According to r²SCAN+D3(BJ), SnMo3S7Te (P3m1) has an atomic volume of 19.8 Å3/atom.
According to PBEsol, monoclinic hafnium palladium nickel silicide (HfPdNi2Si4) (#6) (-1.2% uniaxial strain parallel to [001]) has a distance from palladium to the furthest atom in its first coordination sphere of 3.070 Å and a mean strain normal to the load axis of 0.468 %.
According to SCAN, rhombohedral intermetallic Ir2Pt3 (#166) has a calculated band-gap energy of 0.00 eV.
At the MGGAC level, rhombohedral AuSr2O2I (#166) shows a conduction-band effective mass of 0.58 mₑ.
At the LDA level, orthorhombic intermetallic Ba2RhPdSn4 (#38) shows a density of states N(E) averaged over approximately E_F ± 0.2 eV of 0.458 states/eV per atom.
At the r²SCAN level, orthorhombic zirconium monogermanide (#62) shows an enthalpy of formation of -0.88 eV per atom.
At the SCAN level, rhombohedral rhodium telluride (Rh3Te2) (#155) shows an enthalpy of formation of -0.30 eV per atom.
At the SevenNet-l3i5 (machine-learned potential) level, rhombohedral potassium hexafluoroantimonate(V) (#148) shows an atomic volume of 16.5 Å3/atom.
According to MVS, Fe4PtNi (Cmmm) (+1.6% biaxial strain in the (001) plane) has a net magnetization of 2.09 μB/atom.
According to PBEsol, GeSiO4 (C2221) (+0.5% biaxial strain in the (010) plane) has an atomic volume of 14.8 Å3/atom.
According to PET-OMat-S (machine-learned potential), tetragonal hafnium cobalt nickel germanide (Hf4CoNi3Ge4) (#121) has an atomic volume of 15.6 Å3/atom.
At the LDA level, hexagonal tungsten(IV) selenide (#187) (P = 8 GPa) shows an atomic volume of 19.1 Å3/atom. As measured, WSe2 (P63/mmc) at ambient pressure has a volume of 20.26 Å³/atom (diffraction).